{"compound": "rutile GeO₂", "space_group": "#136", "system": "(110)-plane biaxial strain: -2.25%", "method": "r²SCAN", "a-axis length [Å]": 4.379, "c [Å]": 2.806, "mass density [g/cc]": 6.462, "mean nearest-neighbour distance [Å]": 1.850, "shortest Ge–neighbor distance in the first coordination shell [Å]": 1.839, "longest center-to-vertex distance in the Ge coordination polyhedron [Å]": 1.918, "expt.": "unstrained GeO2 (P42/mnm): a = 4.396 Å (298 K, X-ray powder diffraction); unstrained GeO2 (rutile structure, P42/mnm): density 6.279 g/cm³ (298 K)"}
{"compound": "Al₂BaSe₆Si", "space_group": "#1", "system": "(010)-plane biaxial strain: +1.2%", "method": "r2SCANh", "calculated band gap [eV]": 3.5}
{"compound": "Pb3MgZnTe5", "space_group": "R3m", "method": "PET-OMat-S (machine-learned potential)", "formation enthalpy [eV atom⁻¹]": -0.4}
{"compound": "AlRu₅W₂", "space_group": "#38", "method": "GGA-PBEsol", "bulk modulus B0 [GPa]": 305}
{"compound": "GeInLa₂", "space_group": "#123", "method": "SCAN", "remark": "doubtful", "average electron speed at the Fermi level [10⁵ m/s]": 3.716}
{"compound": "GeMoO₂", "space_group": "#12", "method": "LDA+SOC", "average electron speed at the Fermi level [10⁵ m/s]": 6.128}
{"compound": "Sr4Te3", "space_group": "R-3m", "system": "at 1.5 GPa", "method": "r2SCAN+rVV10", "average volume per atom [Å³/atom]": 39}
{"compound": "Ta₂W₃Zr", "space_group": "#123", "method": "optB86b-vdW", "average volume per atom [Å³/atom]": 17}
{"compound": "VZn₃", "space_group": "#63", "method": "r2SCAN+D3(BJ)-ATM", "average volume per atom [Å³/atom]": 14, "expt.": "VZn3 (Pm-3m): volume 14.24 Å³/atom (diffraction)"}
{"compound": "CdSe", "space_group": "#160", "system": "-3% strain along [11̄00], no Poisson relaxation", "method": "PET-MAD-S 1.6 (machine-learned potential)", "energy relative to the unstrained structure [meV per atom]": 5.802, "σ (uniaxial, tension positive) [GPa]": -2.153}
{"compound": "AgSF6", "space_group": "Fm-3m", "method": "HSE", "calculated band gap [eV]": 0.0}
{"compound": "SSe₃SnV", "space_group": "#8", "system": "in the ZrSnSSe₃ lattice", "method": "rVV10", "magnetization M [μB per atom]": 0.2}
{"compound": "Mo₇Ta", "space_group": "#65", "method": "EAM (force field)", "lowest zone-centre optic mode frequency (negative when imaginary) [cm-1]": 129.5}
{"compound": "AuPd₂", "space_group": "#71", "system": "in the AuAg₂ lattice", "method": "LDA", "electronic DOS in a window of about ±0.2 eV centered on the Fermi energy [states/eV per atom]": 1.601, "average electron speed at the Fermi level [10⁵ m/s]": 2.537}
{"compound": "CaPPd", "space_group": "#194", "method": "r²SCAN", "remark": "doubtful", "phonon-limited electrical resistivity ρc at 300 K [μΩ-cm]": 332.5}
{"compound": "RbCa2Cl5", "space_group": "Immm", "method": "r²SCAN", "average volume per atom [Å³/atom]": 27}
{"compound": "CaCuGaLa", "space_group": "#216", "method": "PET-OMat-S (machine-learned potential)", "average volume per atom [Å³/atom]": 25}
{"compound": "β-PbO2", "space_group": "P42/mnm", "system": "+0.75% uniaxial strain along [100]", "method": "HSE", "average volume per atom [Å³/atom]": 14, "expt.": "unstrained PbO2 (P42/mnm): volume 13.88 Å³/atom (diffraction)"}
{"compound": "TiFe2Cr", "space_group": "P4/mmm", "method": "r²SCAN", "remark": "doubtful", "formation enthalpy [eV atom⁻¹]": 0.1}
{"compound": "O₄PW", "space_group": "#38", "method": "PET-OMAD-S (machine-learned potential)", "ΘD (elastic) [K]": 404.9}
{"compound": "AgF₆KTi", "space_group": "#149", "method": "DD-RSH-CAM", "calculated lowest direct bandgap [eV]": 9.011}
{"compound": "A15 GaV₃", "method": "PET-OMat-S (machine-learned potential)", "remark": "without LO-TO splitting", "maximum zone-center phonon frequency (no LO-TO splitting) [cm-1]": 242}
{"compound": "Sb₃Se₂", "space_group": "#166", "method": "WC", "electronic DOS in a window of about ±0.2 eV centered on the Fermi energy [states/eV per atom]": 0.619}
{"compound": "Cu3Au-type InPt₃", "method": "HISS", "remark": "without LO-TO splitting", "maximum zone-center phonon frequency (no LO-TO splitting) [cm-1]": 191}
{"compound": "Ag₂Ga₂STe₃", "space_group": "#5", "method": "rSCAN", "remark": "doubtful: it includes the strain energy of another functional's geometry", "formation enthalpy [eV atom⁻¹]": -0.4}
{"compound": "cristobalite-type AlO₄P", "space_group": "#82", "system": "(001)-plane biaxial strain: -1%", "method": "GGA-PBEsol", "average volume per atom [Å³/atom]": 15, "expt.": "unstrained AlO4P (P3121): volume 12.89 Å³/atom (diffraction)"}
{"compound": "W2Nb", "space_group": "Cmcm", "method": "LAK", "electronic DOS in a window of about ±0.2 eV centered on the Fermi energy [states/eV per atom]": 0.410}
{"compound": "AgAsCO", "space_group": "#11", "method": "rVV10", "remark": "without LO-TO splitting", "maximum zone-center phonon frequency (no LO-TO splitting) [cm-1]": 1870}
{"compound": "AgInSn", "space_group": "Ima2", "method": "HISS", "average volume per atom [Å³/atom]": 23}
{"compound": "CoF₆Pb", "space_group": "#148", "method": "r²SCAN", "bulk modulus B0 [GPa]": 26}
{"compound": "GeO₁₀Si₃Sr₂", "space_group": "#2", "system": "in the Ca₂Si₃GeO₁₀ lattice", "method": "GGA-PBEsol", "remark": "without LO-TO splitting", "maximum zone-center phonon frequency (no LO-TO splitting) [cm-1]": 997}
{"compound": "RhGeO4", "space_group": "Cmmm", "system": "+2% uniaxial strain along [010]", "method": "r²SCAN", "longest center-to-vertex distance in the Rh coordination polyhedron [Å]": 2.016, "strain averaged over the two transverse directions [%]": -0.162}